First-principles data

Rb2AuCl (#166), (10-10) facet, 5.4 Å film by hybrid DFT (HSE06) => calculated minimum vertical band gap 3.347 eV
MgAg2SiSSe3 (#8) by hybrid DFT (HSE06) => calculated minimum vertical band gap 1.978 eV, harmonic average of the effective mass of holes over crystal directions 0.797 m₀
HfS (hafnium monosulfide) (#109) by HISS => calculated minimum vertical band gap 0.583 eV
Cs2NiPo2 (#71), (010) facet, 8.4 Å film by DFT (PBEsol) => calculated minimum vertical band gap 0.652 eV
K2NaTiOF5 (#107), (100) facet, 11.7 Å film by hybrid DFT (HSE06) => calculated minimum vertical band gap 5.988 eV
TiBi4 (#15), (001) facet, 6.8 Å film by HISS (remark: doubtful) => calculated minimum vertical band gap 0.450 eV
SrS2O6 (strontium dithionate) (#146), 2D slab, 1 layer by HSE06+D3 => calculated minimum vertical band gap 7.498 eV
AuAsO4 (#82), (100) facet, 6.0 Å film by hybrid DFT (HSE06) => calculated minimum vertical band gap 3.470 eV
TlTaF6 (Fm-3m) by hybrid DFT (HSE06) => calculated minimum vertical band gap 6.671 eV
Ge3SSeTe (Cm) by hybrid DFT (HSE06) => calculated minimum vertical band gap 0.567 eV
LaCoN3 (#2), (100) facet, 4.0 Å film by hybrid DFT (HSE06) => calculated minimum vertical band gap 1.760 eV
Li4OBr2 (#139), (100) facet, 3.9 Å film by hybrid DFT (HSE06) => calculated minimum vertical band gap 5.286 eV
La2Y4Sn3O2 (#139), (101) facet, 9.1 Å film by r2SCAN+rVV10 (remark: doubtful: the gap is so narrow that the bands may be crossed or inverted) => calculated minimum vertical band gap 0.033 eV
SrSn2Se3 (#164), (10-10) facet, 14.8 Å film by hybrid DFT (HSE06) => calculated minimum vertical band gap 1.015 eV
SiBiTe3 (#148) by HSE06+D3 => calculated minimum vertical band gap 1.343 eV; vs measured: band gap = 0.25 eV (infrared absorption edge)
Cd3Zn2S5 (#44), (100) facet, 4.0 Å film by HSE12s => calculated minimum vertical band gap 3.400 eV
Tl2CdGeS4 (#121), (100) facet, 7.7 Å film by hybrid DFT (HSE06) => calculated minimum vertical band gap 2.210 eV
Ba2GeO2Te2 (#11) by hybrid DFT (HSE06) => calculated minimum vertical band gap 1.522 eV
LaTl5Te4 (#12), (110) facet, 8.9 Å film by hybrid DFT (HSE06) => calculated minimum vertical band gap 1.798 eV
SrIn2I4 (#12), (100) facet, 18.2 Å film by mBEEF => calculated minimum vertical band gap 2.924 eV
YWN3 (Pmc21) by HISS => calculated minimum vertical band gap 3.543 eV
GeSbSe (C2/m), sheet, 2 layers by HSEsol => calculated minimum vertical band gap 1.307 eV
HfZr3S8 (R-3m) by rVV10 => calculated minimum vertical band gap 0.946 eV
Cd2HgTe3 (Imm2), (010) surface, 6.9 Å film by DFT (PBEsol) => calculated minimum vertical band gap 1.174 eV